Calculated properties

formula & space group & system & experimental value & method & remark & result \\
\hline
Ca3Al2Si2 & No. 71 & negative charge carriers (e⁻) & - & HSE06 + spin-orbit coupling & - & peak relaxation-time-normalized power factor at 900 K 0.070 ×10¹⁰ W/(m K² s) \\
sulvanite-type Cu3TaS4 & P-43m & - & band gap = 2.83 eV (powder, optical spectroscopy) & GW (G0W0@r2SCAN) & - & theoretical bandgap 3.12 eV \\
Ni2CuAgN & No. 123 & - & - & r2SCAN & - & elastic stiffness constant C11 338 GPa; elastic stiffness constant C12 152 GPa; elastic stiffness constant C13 123 GPa; elastic stiffness constant C33 276 GPa; elastic stiffness constant C44 57.6 GPa; elastic stiffness constant C66 68.1 GPa \\
Ti2CrNiRh2Al2 & P-4m2 & - & - & r2SCAN + spin-orbit coupling & - & Cr orbital moment for magnetization along the c axis 0.007 μB; m_orb(Cr) for M ∥ a 0.007 μB \\
Ti3Fe2Cu & No. 123 & - & - & r2SCAN + spin-orbit coupling & - & Fe orbital moment for magnetization along the c axis 0.029 μB; m_orb(Fe) for M ∥ a 0.028 μB \\
Ba8Au3Zn & No. 166 & - & - & r2SCAN+rVV10 & - & absolute value of eQV_zz/h at the zinc nucleus 0.278 MHz; highest Zn NQR frequency 0.083 MHz \\
CoNi2Pt & No. 119 & - & - & r2SCAN & - & electric field gradient V_zz at Pt -0.81 ×10²¹ V/m²; EFG asymmetry parameter η at the Pt site 0.00 \\
Ag3HfF8 & Pm-3m & - & - & r2SCAN & - & spin stiffness D 422 meV Å²; exchange stiffness constant 1.1 pJ/m \\
Sc2MnIn & No. 123 & - & - & r2SCAN + spin-orbit coupling & - & magnetocrystalline anisotropy constant 0.10 MJ/m³; magnetocrystalline anisotropy energy 0.055 meV per magnetic atom; anisotropy field 0.63 T; dimensionless magnetic hardness (κ) 0.87; theoretical maximum energy product 35 kJ/m³ \\
CsK2Sc(PO4)2 & P-3m1 & at 300 K & - & r2SCAN & - & lattice component of thermal conductivity (κ_l) 1.6 W/mK; lattice thermal conductivity without isotope scattering 1.6 W/mK; κ_lat (grain size 100 nm) 1.5 W/mK; lattice contribution to the thermal diffusivity 0.81 mm²/s; specific-heat-weighted anharmonic phonon linewidth in percent of frequency 4.2 \\
2D heterostructure In2Se3-up/BiTeI & - & - & - & r2SCAN+rVV10 with HSE06 band edges & - & E_c(In2Se3-up) - E_c(BiTeI) -0.034 eV \\
BaCuAs & No. 194 & negative charge carriers (e⁻) & - & r2SCAN + spin-orbit coupling & The undoped crystal's own electrons and holes change the coefficient by 10 μV/K or more up to 10²⁰ per cm³ at 300 K, up to 10²⁰ at 600 K and up to 10²¹ at 900 K, and the second set's often at heavier doping and lower temperature too. Those values, of which some even have their sign reversed, hang on the overlap, and on giving electrons and holes the same relaxation time. r2SCAN can close a real gap. HSE06 gives these bands a gap of 0.10 eV & thermopower S with 1e+18 carriers/cm³ at 900 K 8 μV/K; thermopower S with 1e+19 carriers/cm³ at 900 K 6 μV/K \\
Y4Ti3GeO14 & No. 166 & Al dopant on a Ge site (Al_Ge), in the growth regime where the defect forms most readily & - & r2SCAN with HSE06 band edges & - & formation energy at the VBM for charge state -1 2.55 eV \\
TaCuSn2 & No. 129 & - & - & r2SCAN & - & elastic stiffness constant C44 26.2 GPa \\
Ti5V8 & No. 166 & - & - & r2SCAN + spin-orbit coupling & - & magnetocrystalline anisotropy constant 0.0079 MJ/m³; magnetocrystalline anisotropy energy 0.0048 meV per magnetic atom; anisotropy field 0.090 T; dimensionless magnetic hardness (κ) 0.45; theoretical maximum energy product 9 kJ/m³ \\
TaCo2Pd & No. 123 & - & - & r2SCAN + spin-orbit coupling & - & Ta orbital moment for magnetization along the c axis -0.017 μB; m_orb(Ta) for M ∥ a -0.016 μB \\
ordered Sn0.2Ge0.8Te0.8Se0.2 & No. 160 & - & - & r2SCAN+rVV10 and r2SCAN & - & electron polaron effective mass 0.20 m₀ \\
La2IrS & No. 166 & - & - & r2SCAN+rVV10 & - & absolute value of eQV_zz/h at the iridium nucleus 232 MHz; highest Ir NQR frequency 116 MHz \\
MgAgAu & Imm2 & 197Au Mössbauer spectrum & - & r2SCAN & - & gold quadrupole splitting Δ -1.00 mm/s; electric field gradient V_zz at Au -9.21 ×10²¹ V/m²; EFG asymmetry parameter η at the Au site 0.34 \\
Ca2AgAu & No. 38 & - & - & r2SCAN & - & electric field gradient V_zz at Au 13.5 ×10²¹ V/m²; EFG asymmetry parameter η at the Au site 0.49; absolute value of eQV_zz/h at the gold nucleus 178 MHz; highest Au NQR frequency 92.5 MHz \\
CaGdCuS3 & No. 63 & - & - & r2SCAN + spin-orbit coupling & - & m_orb(Gd) for M ∥ a 0.020 μB; Gd orbital magnetic moment (spin quantization axis along b) 0.021 μB \\
Zr4IrCu & P4/mmm & 193Ir Mössbauer spectrum & - & r2SCAN & - & iridium quadrupole splitting Δ -1.56 mm/s; electric field gradient V_zz at Ir -10.1 ×10²¹ V/m²; EFG asymmetry parameter η at the Ir site 0.00 \\
Zr3Mn2Au & No. 123 & - & - & r2SCAN & - & electric field gradient V_zz at Au -23.2 ×10²¹ V/m²; EFG asymmetry parameter η at the Au site 0.00 \\
Ba6Pd2Au & No. 12 & - & - & r2SCAN+rVV10 & - & absolute value of eQV_zz/h at the gold nucleus 43.8 MHz; highest Au NQR frequency 25.0 MHz \\
Rb2AmO3 & No. 12 & - & - & r2SCAN & - & ΔE_f -2.25 eV/atom \\
CoNi2Pd6 & Fmmm & - & - & r2SCAN + spin-orbit coupling & - & magnetocrystalline anisotropy constant 0.060 MJ/m³; magnetocrystalline anisotropy energy 0.015 meV per magnetic atom \\
Zr3CoP2 & No. 11 & - & - & r2SCAN & - & Zr 4d electron count per atom (filled states) 3.2; band center ε_4d − E_F of occupied Zr states -2.45 eV; Co 3d electron count per atom (filled states) 8.0; band center ε_3d − E_F of occupied Co states -2.10 eV; P 3p electron count per atom (filled states) 3.7; band center ε_3p − E_F of occupied P states -4.45 eV \\
Y5Ru2O12 & No. 12 & - & - & HSE06 & - & theoretical bandgap 2.25 eV \\
Au2(SeO3)2(SeO4) & No. 36 & K dopant on an Au site (K_Au) & - & r2SCAN+rVV10 with HSE06 band edges & further charges may be stable & charge-state transition level (2-/-) referenced to the VBM 1.89 eV; charge-state transition level (2-/-) under the CBM 0.78 eV \\
Cs2KU2S7 & No. 63 & - & - & r2SCAN+rVV10 & - & theoretical smallest direct gap 0.72 eV \\
KIrZnH6 & No. 149 & - & - & r2SCAN & - & absolute value of eQV_zz/h at the iridium nucleus 71.4 MHz; highest Ir NQR frequency 35.7 MHz \\
Ni15PtGe4 & No. 123 & - & - & r2SCAN + spin-orbit coupling & - & Pt orbital moment for magnetization along the c axis 0.140 μB \\